Q: What does PBE give for MnFe₂B₂ [P4/mbm, tetragonal]?
A: The calculated energy gap is 0.00 eV.

Q: What does HSE06 give for N₃S₄Cl [P2₁/m, monoclinic]?
A: The calculated lowest direct bandgap is 2.44 eV.

Q: What does r2SCAN+rVV10 give for Os4GeSi3 [R3]?
A: The net magnetization is 0.00 μ_B/atom.

Q: What does r2SCAN give for α-ThNi₂P₂?
A: The enthalpy of formation is -1.12 eV/atom.

Task: estimate the r2SCAN+rVV10 result for CaInI₃ [Cmcm, orthorhombic].
Answer: mass density 4.59 g cm⁻³, signed distance to the hull of all other phases (positive above) 15 meV/atom and cohesive energy 3.15 eV/atom

Measurements on HgIBr (alloy, Cmc21) find a band gap of 2.7 eV (approximate absorption edge from UV-vis diffuse reflectance).
Task: estimate the HSE06 result for mercury(II) bromide iodide (HgIBr) [P2₁2₁2₁, orthorhombic].
Answer: calculated energy gap 2.90 eV

Q: What does r2SCAN give for Li₂BC₃N₃ [Pmmn, orthorhombic]?
A: The net magnetization is 0.00 μ_B/atom.

Q: What does HSE06 give for BeSiO₃ [Pbcm, orthorhombic]?
A: The net magnetization is 0.00 μ_B/atom.

Task: estimate the r2SCAN result for SrGaSn [P6₃/mmc, hexagonal].
Answer: B0 43 GPa

Q: What does r2SCAN+U give for K2Al2V2O9 [P-3m1]?
A: The net magnetization is 0.00 μ_B/atom.

Q: What does r2SCAN give for UMoB4 [Cmmm]?
A: The mass density is 9.89 g cm⁻³ and the density of states at the Fermi level is 0.44 per eV per atom.

Task: estimate the r2SCAN+U result for lithium nickel oxide (LiNiO₂) [C2/c, monoclinic].
Answer: cell volume per atom 8.3 Å³/atom

Task: estimate the r2SCAN result for CaPbS₂ [P4/nmm, tetragonal].
Answer: mass density 5.16 g cm⁻³, signed distance to the hull of all other phases (positive above) 18 meV/atom and cohesive energy 4.25 eV/atom

Task: estimate the PBE result for YNiAl₂ [Cmcm, orthorhombic].
Answer: net magnetization 0.00 μ_B/atom

Q: What does HSE06 give for potassium hexachloroniobate(V) (KNbCl₆) [F4̄3m, cubic]?
A: The calculated lowest direct bandgap is 3.16 eV.

Q: What does r2SCAN give for ScPdZn2 [Cmcm]?
A: The cell volume per atom is 16.6 Å³/atom.

Task: estimate the PBE result for YPd2Cd [Fm-3m].
Answer: net magnetization 0.00 μ_B/atom

Q: What does HSE06 give for CsCuF₃ [C2/c, monoclinic]?
A: The net magnetization is 0.20 μ_B/atom.

When TlCdF3 (perovskite (cubic), Pm-3m) is measured, the density is 7.309 g/cm³ (298 K, X-ray).
Q: What does r2SCAN give for thallium cadmium fluoride (TlCdF₃) [P4mm, tetragonal]?
A: The mass density is 7.22 g cm⁻³, the signed distance to the hull of all other phases (positive above) is 6 meV/atom and the cohesive energy is 3.41 eV/atom.

Measurements on MnCrO4 (Cmcm) find a volume of 12.84 Å³/atom (298 K, diffraction).
Task: estimate the PBE+U result for manganese chromate (MnCrO₄) [P2₁/c, monoclinic].
Answer: cell volume per atom 9.7 Å³/atom

Task: estimate the r2SCAN result for CsZr₂AsTe₂ [P6₃/mmc, hexagonal] (without spin polarization).
Answer: shear modulus 29 GPa and tensile modulus 74 GPa

Q: What does PBE0 give for LaZr₂F₁₁ [Ibam, orthorhombic]?
A: The enthalpy of formation is -4.08 eV/atom.

Q: What does r2SCAN+rVV10 give for LiPrSb₂ [P4/nmm, tetragonal]?
A: The cell volume per atom is 25.9 Å³/atom.

Q: What does r2SCAN+U give for MnFeO(PO₄) [C2/c, monoclinic]?
A: The current spin polarization along the optimal direction is 0.0 %, the maximum altermagnetic spin splitting is 0.00 eV, the average altermagnetic spin splitting is 0.000 eV and the E(lowest non-altermagnetic order) − E(lowest altermagnetic order) is -4.8 meV per magnetic atom.